Calculated properties

According to r²SCAN, HfTe in I41md (under +4.5% shear between [110] and [001]) has a mean distance to the nearest neighbour of 2.870 Å, a shortest distance from Te to its first shell of neighbours of 2.870 Å and a longest distance from Te to its first shell of neighbours of 2.915 Å.

At the MACE-MPA-0+D3(BJ) (machine-learned potential) level, In4PAsSb2 in R3m (pressure: 1 GPa) shows a volume of 30.2 Å³/atom.

At the HSE06 level, RbLi2YCl6 in R-3 shows a computed band gap of 6.71 eV.

According to HSE06, SrAlInSnO6 in R3 ((11-20) plane strained biaxially by -1%) has a computed smallest direct gap of 4.625 eV.

According to GGA-PBEsol, Li2GeSe3 in Imm2 has a volume of 23.1 Å³/atom.

According to GGA-PBEsol, RuRhGa2 in Fm-3m has a density of states within about 0.2 eV of the Fermi level of 0.287 states/eV per atom, a Drude plasma energy (mean over directions) of 6.199 eV and a resistivity times mean free path, ρλ (mean over directions) of 10.95 10⁻¹⁶ Ω m².

According to HISS+SOC, MgNb2Si2 in P4/mbm has a volume of 15.8 Å³/atom.

At the r2SCAN+rVV10 level, TiRhCuGa in F-43m shows a volume of 13.7 Å³/atom.

According to GGA-PBEsol, Rh2GaB2 in I4/mmm (remark: without LO-TO splitting) has a top optical phonon of 609 cm-1.

According to GGA-PBEsol, LaPtSi in I41md ((001) plane strained biaxially by -0.5%) has a volume of 21.5 Å³/atom.

According to r²SCAN, 3R beta-CuCNS in R3m (-1% uniaxial strain along [11-20]) has a mean transverse strain of 0.302 %.

At the HSEsol level, AsNO in I212121 shows a computed band gap of 3.97 eV.

At the r²SCAN level, LiNiP in P4/nmm (lattice parameters set to RhNiP values) shows a mean distance to the nearest neighbour of 2.298 Å and a mean distance from the Li site to its first shell of neighbours of 2.448 Å.

According to PET-OMat-S (machine-learned potential), Nb8Ag in I4/mmm ((001) plane strained biaxially by +0.5%) has an energy relative to the unstrained cell of 0.553 meV/atom and a mean in-plane stress, positive in tension of 0.959 GPa.

According to PET-OMat-S (machine-learned potential), Na2Li2TiO4 in C2/m has a bulk modulus of 75 GPa.

According to r²SCAN, cubic Mn2FeGa ((001) plane strained biaxially by -2%) has a lowest optical phonon at the zone centre (negative if imaginary) of 196.9 cm⁻¹.

According to HSEsol, MgZr3Pt2AuAl2 in Amm2 has a volume of 18.0 Å³/atom.

According to HSE06, FrRb2TaO4 in I-42m ((001) plane strained biaxially by +2%) has a computed band gap of 4.76 eV.

According to LDA, InGa3P4 in Pm has a volume of 21.1 Å³/atom.

According to GGA-PBEsol, Cd3Zn3S2Se4 in P3m1 (+0.8% [1-100] uniaxial strain) has a lowest optical phonon at the zone centre (negative if imaginary) of 24.57 cm⁻¹.

At the rVV10 level, InSbSe3 in Cmc21 (+3% uniaxial strain along [100], other dimensions held) (remark: doubtful: the gap is so narrow that the bands may be crossed or inverted) shows a computed smallest direct gap of 0.677 eV. In the lab, unstrained InSbSe3 (Pnma) shows a band gap of 0.92 eV (optical measurement).

At the HSE06+D3 level, MoCl6 in P-31m (remark: without LO-TO splitting) shows a top optical phonon of 400 cm-1.

According to GGA-PBEsol, Au2AgCoIn2 in C2 (remark: not the ground state) has a density of 12.31 g/cm³, a mean distance to the nearest neighbour of 2.656 Å, a lattice constant b of 5.245 Å, a lattice constant c of 5.436 Å, a β of the conventional cell of 124.6 ° and a mean distance from the Co site to its 12 nearest neighbours of 2.915 Å.

According to r²SCAN, NaLiSnO3 in C2 has a static permittivity of 7.8.